Simulation summary

According to HSE06 hybrid DFT, CdCN2 (R-3m, No. 166) (under biaxial strain of -0.8% in the (11-20) plane) has a calculated direct band gap of 3.667 eV, a strain-induced change in total energy of 1.105 meV per atom and a half-trace of the in-plane stress tensor (compression negative) of -1.512 GPa.
At the HSE06 hybrid DFT level, Ag2GeTe2O (Cmc21, No. 36) shows a calculated direct band gap of 0.879 eV and an orientationally averaged effective hole mass (harmonic average) of 0.537 m0.
At the DD-RSH-CAM level, zinc-blende MgSe (under biaxial strain of +1.2% in the (111) plane) shows a calculated direct band gap of 4.121 eV. In the lab, unstrained MgSe (zinc blende, F-43m) shows a band gap of 4.05 eV (300 K).
At the r2SCAN+D4+SOC level, CsCdInBr2Cl4 (C2, No. 5) (constrained to the CsZnInBr2Cl4 lattice) shows a calculated direct band gap of 3.860 eV.
According to vdW-DF-C09, half-Heusler ScPdSb (F-43m) has a calculated direct band gap of 1.170 eV.
At the HISS level, Ga3Al2As4Sb (Cm) shows a calculated direct band gap of 2.035 eV and an orientationally averaged effective hole mass (harmonic average) of 0.211 m0.
According to r2SCAN+D3(BJ), RaMgPH (P3m1, No. 156) (under biaxial strain of -1% in the (0001) plane) has a calculated direct band gap of 2.709 eV.
According to RS-DDH, delta-GaSe (P63mc, No. 186) (-1% strain applied along the [11-20] axis) has a calculated direct band gap of 1.997 eV. Experiment gives GaSe (P63mc) a band gap of 3.5 eV (film, 1 layer, 77 K, scanning tunnelling spectroscopy).
At the vdW-DF2 level, AlBNP (Pmc21, No. 26) shows a calculated direct band gap of 1.677 eV.
According to PBE0, ZnGa2SnN4 (Pmm2, No. 25) has a calculated direct band gap of 1.812 eV.
According to sX-LDA, CaIn2PbBr6 (R3, No. 146) (+1.5% strain applied along the [0001] axis) has a calculated direct band gap of 3.460 eV.
According to r2SCANh, CsTlSiCl5Br (Imm2, No. 44) has a calculated direct band gap of 3.994 eV.
According to WC, 8H-SiC (pressure: 4 GPa) has a calculated direct band gap of 2.847 eV. Measurements on SiC (cubic, F-43m) at ambient pressure find a smallest direct gap of 6.0 eV (300 K).
According to r2SCAN meta-GGA, GeSi2 (P-3m1, No. 164) (under biaxial strain of -0.5% in the (0001) plane) has a calculated direct band gap of 1.591 eV.
At the GGA-PBEsol level, ordered GaAlTe0.5S1.5Se (P1, No. 1) shows a calculated direct band gap of 1.747 eV.
At the evGW0@r2SCAN level, ordered BaCaSi0.5Ge0.5Te4 (Pm, No. 6) shows a calculated direct band gap of 1.939 eV.
According to HSE06 hybrid DFT, ZnAl2Se4 (P-42m, No. 111) (+1.5% strain applied along the [110] axis) has a calculated direct band gap of 2.962 eV, a strain-induced change in total energy of 1.556 meV per atom and a uniaxial stress (tension positive) of 1.401 GPa. In experiments on unstrained ZnAl2Se4 (I-4), the band gap is 3.52 eV (13 K, optical energy gap).
According to LMBJ, hexagonal WSi2 (P6222) (remark: doubtful: the gap is so narrow that the bands may be crossed or inverted) has a calculated direct band gap of 0.681 eV.
According to EV93, CaHgSe2 (R-3m, No. 166) has a calculated direct band gap of 1.341 eV.
At the HSE06 hybrid DFT level, Cu2ZnSiS2Te2 (C2, No. 5) (under biaxial strain of +1.5% in the (001) plane) shows a calculated direct band gap of 1.759 eV, a strain-induced change in total energy of 2.986 meV per atom and a half-trace of the in-plane stress tensor (compression negative) of 1.410 GPa.
According to r2SCAN+D3(BJ), Rb3WO3F3 (R3, No. 146) (applied [1-100]–[11-20] shear of +4.5%) has a calculated direct band gap of 5.021 eV.
According to revPBE0, ordered In0.75Al0.25P (Pm, No. 6) has a calculated direct band gap of 2.633 eV. Experiment gives In0.75Al0.25P (alloy, P63mc) a band gap of 2.05 eV (nanostructure, 300 K, cathodoluminescence).
At the HSE06+D3 level, COS (R3m) (at 1.5 GPa) shows a calculated direct band gap of 6.077 eV.
At the evGW0@r2SCAN level, Ag3PS4 (Pmn21, No. 31) shows a calculated direct band gap of 2.217 eV. Experiment gives it a band gap of 2.43 eV (powder, diffuse reflectance).
According to HSE06 hybrid DFT, Li6PO5I (F-43m, No. 216) has a calculated direct band gap of 6.951 eV.
At the mTASK level, ordered HgIn0.5Al0.5I2 (P1, No. 1) shows a calculated direct band gap of 3.108 eV.
According to HSE06 hybrid DFT, Al2B3N5 (I-4m2) (at 2 GPa) has a calculated direct band gap of 4.628 eV.
At the HSE06 hybrid DFT level, KAuS (Pnma) shows a calculated direct band gap of 3.055 eV.
At the HSE06 hybrid DFT level, ordered Mg0.25Cd0.75Se0.25Te0.75 (Pmm2, No. 25) shows a calculated direct band gap of 1.736 eV.
At the HSE06 hybrid DFT level, rhombohedral KNbO3 (R3m, No. 160) shows a calculated direct band gap of 4.578 eV.
According to r2SCAN0, Ga2S3 (R-3c) has a calculated direct band gap of 2.752 eV. As measured, Ga2S3 (Cc) has a band gap of 3.4 eV.
At the HSE06 hybrid DFT level, BaSrH3Cl (C2/m, No. 12) shows a calculated direct band gap of 3.014 eV.